CoAl<sub>2</sub>VO<sub>6</sub> (R3) | r2SCAN | mean atomic volume: 9.2 Å^3/atom
ordered Zr<sub>2</sub>Si<sub>2</sub>AsSe<sub>0.5</sub>S<sub>0.5</sub> (Amm2) | r2SCAN | net spin moment: 0.00 Bohr magnetons per atom
FeNi<sub>5</sub>Ga<sub>2</sub> (P4/mmm) | r2SCAN | formation energy per atom: -0.26 eV per atom
Ti<sub>3</sub>Sn<sub>8</sub>GeO<sub>16</sub> (C222) | r2SCAN | density: 5.54 g/cc | E<sub>hull</sub> (compound itself excluded from the hull): 40 meV per atom | cohesive energy (E<sub>coh</sub>): 5.23 eV per atom
Cs<sub>2</sub>MgS<sub>3</sub> (Pbcm) | r²SCAN+rVV10 | formation energy per atom: -1.30 eV per atom
KMnW<sub>2</sub>O<sub>8</sub> (P-1) | r²SCAN+U | bulk modulus: 81 GPa
Ti<sub>2</sub>TaC<sub>3</sub> (P4/nmm) | r2SCAN | G-modulus: 216 GPa | elastic modulus (E): 518 GPa
L21 Cu<sub>2</sub>TiIn | r2SCAN | bulk modulus: 135 GPa
PrFe4As12 (Im-3) | r2SCAN | G-modulus: 97 GPa | elastic modulus (E): 229 GPa
Zr<sub>2</sub>Al<sub>3</sub>C<sub>4</sub> (P6<sub>3</sub>/mmc), He in an interstitial position | r2SCAN | binding energy of an extra helium atom to the host lattice: -2.06 eV | relaxation volume Ω<sub>rel</sub> of an interstitial helium atom: 3.3 Å³ | change in total magnetization of the cell upon insertion of one He atom: 0.00 Bohr magnetons
RuOsTe4 (P2/m) | r²SCAN+rVV10 | net spin moment: 0.00 Bohr magnetons per atom
AgBi<sub>4</sub>S<sub>7</sub> (P-3m1) | r²SCAN+rVV10 | calculated band gap: 0.00 eV
SrPb2Cd2S3F4 (C2), (001) surface | r2SCAN (remark: may be polar) | surface formation energy: 1.63 J m-2
La<sub>2</sub>Pt<sub>2</sub>O<sub>5</sub> (P4<sub>2</sub>/m) | r2SCAN | density: 9.73 g/cc | E<sub>hull</sub> (compound itself excluded from the hull): -31 meV per atom | cohesive energy (E<sub>coh</sub>): 6.09 eV per atom
L10 TiRh, (101) surface | RPBE | DFT-RPBE adsorption energy E<sub>ads</sub> of N: -1.76 eV | DFT-RPBE adsorption energy E<sub>ads</sub> of O: -2.15 eV | RPBE adsorption energy of N relative to that of O: 0.39 eV
CsTi<sub>3</sub>W<sub>6</sub>Si<sub>18</sub>N<sub>36</sub> (P-6m2) | a learned potential, on a structure that the potential relaxed and DFT didn't | V<sub>MLIP</sub> (MLIP-relaxed geometry, not DFT-relaxed): 13.04 Å^3/atom | energy of formation ΔE<sub>f</sub> from a machine-learned interatomic potential at the geometry optimized with that potential rather than DFT: -1.051 eV per atom | MLP-predicted formation energy with respect to competing phases for a structure relaxed by the MLP only, without DFT: 73 meV per atom
Ni<sub>2</sub>B (I4/mcm), (332) surface, non-spin-polarized | r2SCAN | WF: 5.06 eV
CsBeNbSe<sub>4</sub> (I-4) | r2SCAN | bulk modulus: 14 GPa
Zn<sub>2</sub>GaGeSiAs<sub>5</sub> (C222<sub>1</sub>), (150) surface | r²SCAN+rVV10 | surface formation energy: 0.91 J m-2
In3Hf6N4 (R3m) | r2SCAN | formation energy per atom: -1.23 eV per atom
TlLaS<sub>2</sub> (R-3m), (0001) surface | r²SCAN+rVV10 | VBM depth below vacuum: 4.83 eV
BaCuGa (P213), (210) surface | r2SCAN | WF: 2.97 eV
MoAlSi (C2), (13-1) surface | r2SCAN | surface formation energy: 2.04 J m-2
Lu<sub>2</sub>Sc<sub>2</sub>O<sub>4</sub>(OH)<sub>2</sub>Se (R-3m) | vdW-DF-cx | formation energy per atom: -2.82 eV per atom
Sr<sub>3</sub>MgHfN<sub>4</sub> (Pnna) | r²SCAN+rVV10 | net spin moment: 0.00 Bohr magnetons per atom
Li2As7Te12 (Cm) | r2SCAN | mean atomic volume: 28.3 Å^3/atom
Nb<sub>2</sub>C (P-3m1) | r2SCAN | formation energy per atom: -0.58 eV per atom [experimental value: Nb2C (phase not stated): formation enthalpy -45.4 kcal/mol (298 K)]
TcSi (Pm-3m) | r2SCAN | density: 8.18 g/cc | E<sub>hull</sub> (compound itself excluded from the hull): 100 meV per atom | cohesive energy (E<sub>coh</sub>): 5.89 eV per atom | DOS(E<sub>F</sub>): 0.63 per eV per atom [experimental value: TcSi (P213): density 7.848 g/cm³ (X-ray)]
Tl<sub>2</sub>MoO<sub>6</sub> (C2/c), pH: 7 | a Pourbaix diagram (r²SCAN, with tabulated energies of ions and oxides) | Pourbaix decomposition energy at pH 7 and 1.23 V: 0.06 eV per atom | fraction of non-O, non-H atoms dissolved or released as gas at pH 7 and 1.23 V: 33 % | volume of O-bearing solid corrosion products normalized to the volume of material consumed (pH 7, 1.23 V): 0.6
Ca<sub>2</sub>Pd<sub>3</sub>O<sub>8</sub> (R-3m) | r2SCAN | formation energy per atom: -1.44 eV per atom
ordered HfGe<sub>0.5</sub>Si<sub>0.5</sub>O<sub>4</sub> (C2/m) | r2SCAN | net spin moment: 0.00 Bohr magnetons per atom
YBiTe (P4/nmm) | r2SCAN | bulk modulus: 60 GPa